formula; space group; case; observed; functional; remark; electron affinity [eV]
GeSb2Se4; R3m; sheet, 1 layer; -; DFT-LDA; doubtful; 5.10
HfZrS4; P2/m; sheet, 1 layer; -; r2SCAN+D3(BJ)-ATM; -; 5.21
rhombohedral ordered Ga0.5Al0.5Sb; R3m; (11-20) facet, 8.8 Å film; -; GGA-PBE; -; 3.98
TiO2-II; Pbcn; (100) surface, 11.3 Å film; TiO2 (phase not stated): electron affinity = 4.2 eV (approximate, solar cell photoanode); GGA-PBE; -; 5.28
orthorhombic AlB2N2P; Imm2; (100) facet, 6.7 Å film; -; GGA-PBEsol; -; 4.15
PtSSe; -; sheet; -; GGA-PBEsol; doubtful; 4.79
moly disulfide; -; atomically thin sheet; -; WC; -; 4.29
WMoSe3Te; Pmn21; sheet, 2 layers; -; PBE+D3(BJ); doubtful; 4.32
roquesite (copper indium disulfide); -; (110) facet, 5.9 Å film; CuInS2 (chalcopyrite, I-42d): electron affinity = 4.04 eV; GGA-PBEsol; -; 4.21
orthorhombic SnHfS4; Imma; (110) facet, 7.7 Å film; -; GGA-PBE; -; 5.27
monoclinic gallium sesquioxide; -; (100) facet, 6.0 Å film; electron affinity = 4 eV (single crystal, (100) face, photoemission spectroscopy); GGA-PBE; -; 4.78
tetragonal ordered PbS0.5Se0.5; P4/mmm; (110) facet, 6.0 Å film; -; r²SCAN; -; 2.70
monoclinic Ga4PAsSb2; Cm; (010) facet, 4.1 Å film; -; rSCAN; -; 3.78
rhombohedral AlGaO3; R3c; (11-20) facet, 9.9 Å film; -; GGA-PBE; -; 4.93
CdSe; -; (10-10) film, about 8 Å thick, with Te for the outermost Se; -; rVV10; -; 4.34
trigonal MoSSe; P3m1; atomically thin sheet, 1 layer; -; SCAN; doubtful; 3.68
zinc-blende gallium monoarsenide; -; (110) facet, 10.2 Å film; electron affinity = 4.07 eV (single crystal, (110) face, photoelectric threshold minus gap); GGA-PBEsol; -; 4.04
orthorhombic AlBN2; Pmc21; (010) facet, 15.0 Å film; -; HSE; -; 2.87
cubic cadmium monosulfide; F-43m; (110) facet, 10.3 Å film; CdS (P63mc): electron affinity = 4.5 eV; SCAN; -; 4.31
trigonal Al2NP; P3m1; (11-20) facet, 7.0 Å film; -; PBE+D3(BJ); -; 3.79
beta-ruthenium tetraphosphide; P-1; (001) facet, 11.6 Å film; -; GGA-PBE; -; 4.70
rubidium tetrahydridoborate; -; slab cut parallel to the (001) plane, about 10 Å thick (on the ordered crystal's own axes), with F for the outermost H; -; revPBE; -; 0.94
orthorhombic ordered In0.5Ga0.5P; Pmn21; (100) facet, 4.0 Å film; -; PBEsol+D3(BJ); -; 3.64
AlNbO4; Pbcn; (010) surface, 11.3 Å film; -; GGA-PBE; -; 4.06
trigonal Zn2SrN2; P-3m1; (11-20) facet, 5.4 Å film; -; DFT-LDA; -; 3.67
rhombohedral Sr2OS; R-3m; (11-20) facet, 3.9 Å film; -; GGA-PBE; -; 1.07
4H-germanium; P63/mmc; (0001) facet, 13.3 Å film, hydrogen-capped; -; DFT-LDA; -; 4.26
trigonal Ca2SbCl; P3m1; (11-20) facet, 4.6 Å film; -; GGA-PBE; -; 2.67
zinc-blende indium mononitride; -; (110) facet, 8.9 Å film; InN (P63mc): electron affinity = 5.7 eV; PBE+rVV10L; -; 4.77
trigonal ZnCd2Te3; P3m1; (11-20) facet, 6.9 Å film; -; rev-vdW-DF2; -; 4.05
monoclinic manganese(II) pyrovanadate; C2/m; (010) facet, 8.5 Å film; Mn2V2O7 (phase not stated): electron affinity = 3.9 eV (film, n-type, undoped, UPS and optical gap); DFT-LDA; -; 4.93
WAsBr; -; atomically thin sheet, under +2% of biaxial strain in its plane; -; GGA-PBEsol; doubtful; 5.10